DFT results

WMoS2Se2 (Pm), sheet, 1 layer; PBE+D3(BJ); computed electronic band gap: 1.64 eV [experiment: WMoS2Se2 (alloy, P63/mmc): optical gap = 1.74 eV (nanostructure, UV-Vis absorbance)]
SrAuSi3 (I4mm), (100) surface, 8.8 Å film; PBEsol (remark: doubtful); density of states N(E) averaged over approximately EF ± 0.2 eV: 0.285 states/eV per atom
BAlP₂ (P-4m2, no. 115), Hg substituting for Al, on 1 of 8 sublattice sites; PET-OMat-S+D3(BJ) (machine-learned potential); ΔE_sub: 1.89 eV
gamma-Ge₃N₄, Sb substituting for Ge (4-fold site), on 1 of 12 sublattice sites; MACE-MPA-0 (machine-learned potential); ΔE_sub: 2.83 eV
NiAs-type MnSb (P6₃/mmc, no. 194), (10-10) slab, 7.1 Å thick film; PBEsol; magnetization M: 1.73 Bohr magnetons per atom
Mn-Fe compound MnFe₃ (Pm-3m, no. 221); MEAM (force field); volume: 11.9 A^3/atom
ZnSiBi₂ (R3m, no. 160); PET-MAD-S 1.6 (machine-learned potential); Voigt–Reuss–Hill shear modulus: 19.71 GPa; Hill Young's modulus EH: 51.17 GPa; elastic constant C11: 74.98 GPa; elastic constant C12: 36.41 GPa; elastic constant C13: 22.33 GPa; elastic constant C33: 70.45 GPa
GeSiN₂O (Cc, no. 9); MACE-MPA-0+D3(BJ) (machine-learned potential); volume: 12.9 A^3/atom
NaCl-type BaTe, (110) slab, 9.8 Å thick film; PBEsol; computed smallest valence-to-conduction band gap at the same k-point: 1.713 eV
PtPd3Ge2Si2 (Pm); MACE-MPA-0 (machine-learned potential); E_f: -0.52 eV atom⁻¹
LiH₂OBr (Cmcm, no. 63), Te substituting for Br, 25% Te substitution; PBEsol; cell length a: 8.629 Å; b: 7.985 Å; cell parameter along the c axis: 7.408 Å; average distance from the impurity site to the 2 nearest atoms: 2.431 Å; ΔV/V (per-atom volumes): 4.348 %
Sc3AlIn2N6 (C2/m); PET-OMat-S (machine-learned potential); volume: 11.5 A^3/atom
Mg₆S₃Te₂Se (P31m, no. 157), (10-10) slab, 12.8 Å thick film; CHGNet 0.3.0 (machine-learned potential); surface energy σ: 0.29 J/m2
titanium vanadium oxide TiVO₄ (Cmmm, no. 65); PBEsol; density of states N(E) averaged over approximately EF ± 0.4 eV: 0.432 states/eV per atom; spin polarisation near the Fermi level: 86.29 %; largest single-site spin moment (m_max): 0.916 μ_B
hcp Cu (P6₃/mmc, no. 194), (0001) slab, 4.1 Å thick film; LDA (remark: doubtful: it includes the strain energy of another functional's geometry); surface energy σ: 2.02 J/m2 [experiment: Cu (Fm-3m): mean surface energy = 1.65 J/m² (solid-vapor)]
ZrSiN₂O (Cc, no. 9); PBE; volume: 15.7 A^3/atom
Sb, (11-20) slab, thickness of about 11 Å, with substitution of the outermost Sb by Sn; PBEsol; average nearest-neighbor distance: 2.936 Å; distance between the outermost atomic planes: 8.543 Å; distance from a substituted site to the nearest host atom in the film: 2.944 Å
alpha-SnO (P4/nmm); PBE+D3(BJ); E_f: -1.37 eV atom⁻¹ [experiment: formation enthalpy = -285.8 kJ/mol (298 K, Barin thermochemical tables)]
3R-CaSi2 (R-3m); vdW-DF; computed electronic band gap: 0.00 eV [experiment: band gap = 0 eV (3-layer polytype, metallic, no gap)]
tungsten ruthenium oxide WRu₃O₈ (P2/m, no. 10); PBE; avg. distance from Ru to its 6 NNs: 2.002 Å
Ni₂GeSi (Pmc2₁, no. 26), (010) slab, 5.7 Å thick film; PBE; average nearest-neighbor distance: 2.282 Å; extent of the slab's atomic coordinates along the surface normal: 4.174 Å; minimum interatomic distance: 2.239 Å
Ga₆Se₅S, 2D slab; PW91 (remark: doubtful); IP: 5.99 eV
Ru-Co-Cu compound Ru₂CoCu (Pmmm, no. 47), (110) slab, 8.4 Å thick film; WC (remark: doubtful: it includes the strain energy of another functional's geometry); surface energy σ: 2.24 J/m2
Ti₄Al₂CN (P-3m1, no. 164); PBE; cell length a: 3.033 Å; cell parameter along the c axis: 13.67 Å; ρ_calc: 4.139 g/cm³; average nearest-neighbor distance: 2.284 Å; minimum interatomic distance: 2.090 Å [experiment: Ti2AlC0.5N0.5 (alloy, 211 MAX phase, P63/mmc): density = 4.2 g/cm³]